Crystal & Symmetry & System & Method & Remark & Result & expt. \\
\hline
LaYAl2O6 & R32 & -2% uniaxial strain along [0001] & GGA-PBE & - & cell parameter a 5.382 Å; unit-cell parameter c 12.74 Å; calculated density 5.888 g/cm³; mean nearest-neighbor separation 1.998 Å; minimum first-shell distance around La 2.409 Å; longest center-to-vertex distance in the La coordination polyhedron 2.409 Å & - \\
orthorhombic Nb2CN & Cmmm & P4/mmm ordering & PET-OMAD-S (machine-learned potential) & - & total-energy difference E − E(ordered Amm2) 17.59 meV/atom & - \\
orthorhombic CdTiO3 & Pnma & - & r2SCAN meta-GGA & doubtful: it includes the strain energy of another functional's geometry & energy per atom referenced to the Imma structure -12.16 meV/atom & - \\
rhombohedral Mg4MnO5 & R-3m & uniaxially strained by -0.8% along [0001] & GGA-PBE & - & magnetic moment 0.50 μB per atom & - \\
CuAlSiSe4 & Aem2 & - & PET-OMAD-S (machine-learned potential) & - & enthalpy of formation -0.42 eV/atom & - \\
hexagonal TiMoN2 & P-6 & +1.5% isotropic strain within the (0001) plane & GGA-PBEsol & - & relative change in the (0001) interplanar spacing -0.591 % & - \\
cubic Cs2KInI6 & Fm-3m & -1.2% isotropic strain within the (001) plane & GGA-PBEsol & - & E(ε) − E(0) 1.498 meV/atom; average of the two in-plane principal stresses (tension taken as positive) -0.403 GPa & - \\
cubic V6FePd & Pm-3 & - & SevenNet-l3i5 (machine-learned potential) & - & Voigt–Reuss–Hill shear modulus 55.39 GPa; isotropic Young's modulus in the Voigt–Reuss–Hill (VRH) scheme 151.8 GPa; single-crystal elastic constant C11 259.3 GPa; single-crystal elastic constant C12 162.1 GPa; single-crystal elastic constant C44 60.42 GPa; VRH Poisson's ratio 0.370 & - \\
lonsdaleite (C) & - & - & GGA-PBE & - & single-crystal elastic constant C33 1292 GPa; single-crystal elastic constant C44 458.2 GPa; VRH Poisson's ratio 0.070; empirically estimated Vickers hardness 79.07 GPa; isotropic aggregate VP 18.02 km s⁻¹; polycrystalline transverse sound velocity 12.25 km s⁻¹ & C (Fd-3m): transverse speed of sound = 12.35 km/s (295 K, Voigt-Reuss-Hill average of measured elastic constants); C (diamond, Fd-3m): Poisson's ratio = 0.07 (indenter), Knoop hardness = 7000 kgf/mm² (298 K), longitudinal speed of sound = 18299 m/s, or 18.299 km/s \\
NbW3S8 & Pmm2 & +1% biaxial strain in the (010) plane, other dimensions held & PBE+D3(BJ) & doubtful & N(E) within ~0.4 eV of EF 0.228 states/eV per atom & - \\
hexagonal LiI & P6_3mc & -1.5% isotropic strain within the (0001) plane & GLLB-SC & - & hole effective mass mh* harmonically averaged over directions 1.008 m_e & - \\
monoclinic Bi3SbTe6 & Pm & uniaxially strained by -2.4% along [100] & rev-vdW-DF2 & - & E(ε) − E(0) 2.883 meV/atom; stress along the uniaxial loading direction (positive for tension) -1.107 GPa & - \\
trigonal Si3Ge2Sn & P3m1 & uniaxially strained by +2.25% along [1-100] & GGA-PBEsol & - & theoretical band gap Eg 0.00 eV & - \\
rutile SnO2 & P4_2/mnm & - & MACE-MPA-0+D3(BJ) (machine-learned potential) & - & bulk modulus B0 183 GPa & bulk modulus = 212.31 GPa (rutile, 298 K, adiabatic, Hill average from single-crystal constants, ultrasonic pulse) \\
cubic BaBrI & F-43m & at 4 gigapascals & GGA-PBEsol & - & cell parameter a 7.620 Å; calculated density 5.167 g/cm³; mean nearest-neighbor separation 3.299 Å & BaBrI (Pnma): density = 5.2 g/cm³ (single crystal, Eu-doped) \\
monoclinic ordered Sn0.5Ge1.5SiN4 & Pm & uniaxially strained by -0.5% along [100] & GGA-PBE & - & theoretical direct band gap 2.240 eV & - \\
orthorhombic Cd3SeTe2 & Imm2 & +0.75% isotropic strain within the (001) plane & GGA-PBEsol & - & hole effective mass mh* harmonically averaged over directions 0.127 m_e; E(ε) − E(0) 0.377 meV/atom; average of the two in-plane principal stresses (tension taken as positive) 0.299 GPa & - \\
orthorhombic TiSiO4 & Cmmm & - & PBEsol0 & - & theoretical band gap Eg 3.41 eV & - \\
hexagonal LiInPCl & P-6m2 & - & SevenNet-0 (machine-learned potential) & - & average volume per atom 27.7 Å^3/atom & - \\
Ba2AlTaO6 & P4/mmm & -1% biaxial strain in the (100) plane & vdW-DF-C09 & - & theoretical band gap Eg 0.75 eV & - \\
monoclinic ZnSiSe3 & Cm & at 2 gigapascals & DFT-LDA & - & theoretical direct band gap 0.317 eV & - \\
NbMoSe4 & P-6m2 & -3.6% biaxial strain in the (0001) plane, other dimensions held & rev-vdW-DF2 & - & mean nearest-neighbor separation 2.549 Å; minimum first-shell distance around Se 2.528 Å; longest center-to-vertex distance in the Se coordination polyhedron 2.570 Å & - \\
monoclinic ScSbSeTe2 & P2_1/m & -4.5% (001) biaxial strain, out-of-plane dimension fixed & PBE+D3(BJ) & - & hole effective mass mh* harmonically averaged over directions 0.257 m_e; E(ε) − E(0) 39.97 meV/atom; average of the two in-plane principal stresses (tension taken as positive) -5.439 GPa & - \\
tetragonal ordered Sr0.5Ca0.5HfO3 & I-42m & - & optB88-vdW & - & theoretical band gap Eg 4.28 eV & - \\
orthorhombic ZnGeO2 & Cmc2_1 & - & MACE-MPA-0 (machine-learned potential) & - & enthalpy of formation -1.25 eV/atom & - \\
CsCl-type MnV & - & - & GGA-PBE & - & average volume per atom 11.8 Å^3/atom & volume = 12.19 Å³/atom (diffraction) \\
Ta2MoLi & Fm-3m & - & PET-OMAD-S (machine-learned potential) & without LO-TO splitting & top zone-centre optical mode 468 cm^-1 & - \\
tetragonal LuNi2Si2 & I4/mmm & -2% isotropic strain within the (001) plane & r2SCAN meta-GGA & - & min. optical phonon freq. at Γ (imag. as negative) 148.5 cm^-1 & - \\
rhombohedral ordered ZnSe0.5Te0.5 & R3m & - & GGA-PBE & - & theoretical direct band gap 0.603 eV & ZnSe0.5Te0.5 (alloy, F-43m): band gap = 2.12 eV \\
hexagonal Zr3Si3P8 & P-6 & at 20 gigapascals & DFT-LDA & - & average volume per atom 14.4 Å^3/atom & - \\
VMnB4 & Pmmm & - & GGA-PBE & - & magnetic moment 0.00 μB per atom & - \\
MgCdGa4O8 & F-43m & +1% uniaxial strain along [110] & GFN1-xTB (tight binding) & - & E(ε) − E(0) 0.304 meV/atom; stress along the uniaxial loading direction (positive for tension) 0.849 GPa & - \\